DFT results

Calculations on TaNbO5 in Pmn21 (+3% uniaxial strain along [001]) with DFT-PBE yield a lattice constant a of 3.802 Å, a lattice constant b of 3.930 Å, a lattice constant c of 13.46 Å, a density of 5.845 g/cm³, a mean distance to the nearest neighbour of 1.894 Å and a shortest distance from O to its first shell of neighbours of 1.805 Å. Calculations on ReMoS3Se in P3m1 (at 6 GPa) with PBE+D3(BJ) yield a lattice constant a of 3.122 Å, a lattice constant c of 11.56 Å, a density of 7.781 g/cm³, a mean distance to the nearest neighbour of 2.402 Å and a mean distance from the Re site to its 6 nearest neighbours of 2.386 Å. Calculations on PdNi3Si4 in Pm with vdW-DF (remark: doubtful: it includes the strain energy of another functional's geometry) yield a formation energy of -0.28 eV per atom. Calculations on GeSi5 in I-4m2 (-2.25% biaxial strain in the (001) plane, other dimensions held) with GFN1-xTB (tight binding) (remark: without LO-TO splitting) yield a highest zone-center phonon frequency of 475 cm⁻¹. Calculations on La3TiO6 in P-62m with DFT-PBEsol yield a net magnetic moment of 0.07 μB per atom. Measurements on unstrained Ga0.5In0.5Sb (alloy, F-43m) find a band gap of 0.43 eV. Calculations on CuAu-ordered InGaSb2 (+1% biaxial strain in the (001) plane, other dimensions held) with DFT-PBE yield a theoretical band gap of 0.00 eV. Experiment gives Bi (R-3m) a volume of 34.99 Å³/atom (4 K, diffraction). With MS2, we obtain for bcc Bi a volume of 29.7 Å³ per atom. With DFT (r2SCAN), we obtain for Ga2InBAs4 in Pm (+2.4% biaxial strain in the (001) plane) a volume of 22.4 Å³ per atom. Measurements on SiC (P63mc) find a band gap of 3.27 eV (4H). With DFT (r2SCAN), we obtain for 4H-SiC in P63mc a theoretical band gap of 2.61 eV. With SevenNet-l3i5 (machine-learned potential), we obtain for RhCu2Al2 in R3m (remark: without LO-TO splitting) a highest zone-center phonon frequency of 375 cm⁻¹. With r2SCAN+rVV10, we obtain for HfSSe in P21/m (+1.6% uniaxial strain along [001], other dimensions held) (remark: without LO-TO splitting) a highest zone-center phonon frequency of 310 cm⁻¹. With DFT (r2SCAN), we obtain for a 2D slab of Ga2Se2Te a density of states within about 0.2 eV of the Fermi level of 0.232 states/eV per atom. With DFT-PBE, we obtain for In2AlP2Sb in I-4m2 (+0.75% biaxial strain in the (001) plane) a theoretical smallest direct gap of 0.251 eV. Calculations on Li2NbBiO6 in R3 with DFT-PBEsol yield a lattice constant a of 5.346 Å, a lattice constant c of 14.29 Å, a density of 5.800 g/cm³, a mean distance to the nearest neighbour of 2.015 Å, a shortest distance from Nb to its first shell of neighbours of 1.901 Å and a longest distance from Nb to its first shell of neighbours of 2.122 Å. Calculations on MgZnO2 in Cmmm (+1.6% biaxial strain in the (001) plane) with vdW-DF-cx+U yield an energy relative to the unstrained cell of 2.353 meV/atom and a mean in-plane stress, positive in tension of 2.231 GPa. Calculations on In2GaAlN4 in I-4 (+3% biaxial strain in the (001) plane) with PBE+D3 yield an energy relative to the unstrained cell of 13.17 meV/atom and a mean in-plane stress, positive in tension of 5.110 GPa.